First-principles data

The (201) surface of Cs4Cd2GeSiTe8 (Pca21) was studied in r²SCAN+rVV10 (remark: perhaps lowered by a distortion), where its surface energy equals 0.3 J/m2. Na5LiAl2F12 (R3) was studied in r²SCAN, where its energy of formation equals -3.4 eV/atom. BiTlTe2 (R3m) (temperature: 300, bands: hse06, carriers: holes, doping: 19) was studied in r²SCAN's bands fitted to HSE06's (with spin-orbit coupling), where its band gap of the bands used, in HSE06 with spin-orbit coupling equals 0.06 eV. RuCoSi2 (P21) was studied in r²SCAN, where its bulk modulus equals 221 GPa. Within r²SCAN, thortveitite (Sc2Si2O7) (temperature: 300) is found to have a lattice thermal conductivity along c at 300 K by the Boltzmann equation in r2SCAN of 11.83 W/(m K) and a ratio of the lattice thermal conductivity to the linear expansion at 300 K in r2SCAN of 4.04 MW/m. Measurements on Sc2Si2O7 (C2/m) find a thermal conductivity of 9.3 W/(m K) (polycrystal, 295 K, steady-state thermoreflectance). Within r²SCAN, AlN (I-43d) is found to have a hydrostatic piezoelectric coefficient of 0.0 pC/N, a largest piezoelectric shear coefficient of 4.5 pC/N and a largest coupling of a shear thickness vibration of 3.3 %. InPt (Pm-3m) was studied in r²SCAN+rVV10, where its energy of formation equals -0.5 eV/atom. Within r²SCAN, Ac2Te3S2 (Cmcm) (wavelength: 633, thickness: 10) is found to have a yellowness b* of 32, a chroma C* of 32, a share of sunlight that a flat surface absorbs of 39 %, a transmittance of daylight through a film 10 nm thick of 86 %, a width of the hyperbolic range of photon energy of 2.27 eV and a contrast of the reflectance between polarisations at 633 nm of 66 points.